Simulation summary

* rhombohedral K2BeMnCl6 (R32): DFT-HSE06 calculated band gap 4.96 eV
* tetragonal Mg5Rh4Ir (P4/mmm): DFT-r2SCAN calculated band gap with SOC 0.00 eV
* triclinic CuRuO3F (P-1): DFT-r2SCAN density of states effective mass for electrons 1.9 m_e, effective density of states for electrons at T = 300 K 6.7e+19 cm^-3, energy of the next same-spin conduction band above the lowest conduction band 0.22 eV, m_h* 3.3 m_e, m*_DOS,h 6.3 m_e, N_v at 300 K 4e+20 cm^-3
* tetragonal LaNiIrAs2 (P4/nmm): DFT-r2SCAN reflectivity for light of wavelength 450 nm 39 %, reflectivity for light of wavelength 550 nm 35 %, reflectivity for light of wavelength 633 nm 42 %, reflectivity for light of wavelength 650 nm 43 %
* tetragonal MnRh4ZnGa2 (P4/mmm): DFT-r2SCAN compression modulus 203 GPa
* monoclinic Ba2La3Te6 (C2/m): r2SCAN+rVV10 La–Te nearest-neighbor distance 3.24 Å, Ba–Te nearest-neighbor distance 3.45 Å
* Hf4InGaP2 (P-6m2): DFT-r2SCAN avg. Bader charge (Hf) 1.49 e, avg. Bader charge (In) -0.94 e, avg. Bader charge (Ga) -1.14 e, avg. Bader charge (P) -1.94 e
* tetragonal Ca2MgCu4Ga3 (P-4m2): DFT-r2SCAN calculated band gap 0.00 eV
* ScGa2Al (P4/mmm): DFT-r2SCAN magnitude of the Ga quadrupole coupling constant 26.6 MHz, highest Ga NQR frequency 13.9 MHz, V_zz(Al) 2.07 ×10²¹ V/m², EFG asymmetry (Al) 0.00, magnitude of the Al quadrupole coupling constant 7.33 MHz, highest Al NQR frequency 2.20 MHz
* Y2PaMoO8 (Cmmm): DFT-r2SCAN occupation n_4d per Mo atom 3.5, DOS-weighted average of E − E_VBM over occupied Mo 4d states -4.94 eV, occupation n_2p per O atom 4.8, DOS-weighted average of E − E_VBM over occupied O 2p states -4.06 eV
* monoclinic C6H6O5S (P21/c): r2SCAN+rVV10 formation energy from the elements -0.49 eV atom⁻¹
* Hf3CuAl3Si2 (P-62m): DFT-r2SCAN real part of the dielectric function at 633 nm 5.8, Im(ε) at 633 nm 25
* hexagonal Hf2Zn3Al (P63/mmc): DFT-r2SCAN atomic volume 16.3 Å^3/atom
* orthorhombic BaMg2O3 (Immm): DFT-r2SCAN compression modulus 117 GPa
* monoclinic ordered Mg0.5Zn0.5TiO3 (C2/c): DFT-r2SCAN elastic constant C11 189 GPa, elastic constant C12 64.1 GPa, elastic constant C13 84.8 GPa, elastic constant C22 171 GPa, elastic constant C23 98.8 GPa, elastic constant C33 219 GPa
* monoclinic ordered YGa0.5Al0.5 (P21/m): DFT-r2SCAN compression modulus 68 GPa
* tetragonal MnNiAl2 (P4/mmm): DFT-r2SCAN saturation magnetic polarisation J_s 0.68 T, spin polarisation P(E_F) -12 %; vs lab value: Ni0.5Mn0.5Al (alloy, Pm-3m): saturation moment per atom 0.385 μB (4 K, vibrating sample magnetometry)
* tetragonal MnRhPd2 (P4/mmm): DFT-r2SCAN atomic volume 14.5 Å^3/atom
* monoclinic Ag2As2Se5 (C2/m): r2SCAN+rVV10 elastic constant C46 -5.0 GPa
* tetragonal Zr10MoBi5 (I422): DFT-r2SCAN compression modulus 108 GPa
* monoclinic Ba3AgNb2O9 (C2/m): r2SCAN shifted to the HSE06 gap calculated optical absorption onset relative to E_g 0.19 eV, energy at which direct absorption first reaches 10 per micrometre 2.28 eV, direct contribution to the absorption coefficient at 589 nm 0.00 per μm, ideal solar cell efficiency for a 0.5 μm thick absorber with direct absorption only 15.4 %
* BaPd2Ag10 (Fmmm): DFT-r2SCAN magnitude of the Pd quadrupole coupling constant 101 MHz, highest Pd NQR frequency 26.7 MHz
* rhombohedral Cu2Cr3TiS8 (R-3m): DFT-r2SCAN occupation n_3d per Cu atom 9.6, Cu 3d-band center vs. E_F (occupied states) -2.19 eV, occupation n_3d per Cr atom 4.7, Cr 3d-band center vs. E_F (occupied states) -2.32 eV, occupation n_3d per Ti atom 2.6, Ti 3d-band center vs. E_F (occupied states) -3.23 eV
* orthorhombic Y3Ni6Sn5 (Immm): DFT-r2SCAN total DOS at the Fermi energy calculated with SOC 0.80 per eV per atom
* orthorhombic Sc6Cu5Al (Cmmm): DFT-r2SCAN (remark: metallic, and in good metals electrons carry most of the heat) B/G 2.17, longitudinal speed of sound 5.52 km/s, transverse speed of sound 2.95 km/s, Debye-averaged speed of sound 3.29 km/s, Debye temp. 378 K, minimum phonon thermal conductivity 0.95 W/(m·K)
* LiLuMnO3 (Cmcm): r2SCAN+U hole effective mass along [100] 5.6 m_e, m*_h,∥c 9.6 m_e, b-axis hole effective mass 32 m_e
* HfNi4Pd (F-43m): DFT-r2SCAN Curie temp. 122 K, mean-field estimate of the ordering temperature 179 K, Θ_CW 179 K, total magnon bandwidth W_mag 475 meV
* Ti6PtSn (Pm-3): DFT-r2SCAN elastic constant C11 252 GPa, elastic constant C12 86.6 GPa, elastic constant C44 61.2 GPa
* monoclinic Pt8Cu2Au (C2/m): DFT-r2SCAN Pt 5d partial density of states at the Fermi level per eV per Pt atom 1.13, Cu 3d partial density of states at the Fermi level per eV per Cu atom 0.37, Au 5d partial density of states at the Fermi level per eV per Au atom 0.34
* monoclinic ordered SnTe0.2Se0.8 (C2/m), 119Sn Mössbauer spectroscopy: r2SCAN+rVV10 mean isomer shift δ with respect to CaSnO3 or SnO2 3.63 mm/s
* monoclinic SrSnGeO5 (C2/c): DFT-r2SCAN (remark: elastically unstable) elastic constant C11 178 GPa, elastic constant C12 70.4 GPa, elastic constant C13 59.7 GPa, elastic constant C22 269 GPa, elastic constant C23 85.6 GPa, elastic constant C33 203 GPa
* tetragonal Ba2Mg3AlSn4 (P-4m2): DFT-r2SCAN atomic volume 28.7 Å^3/atom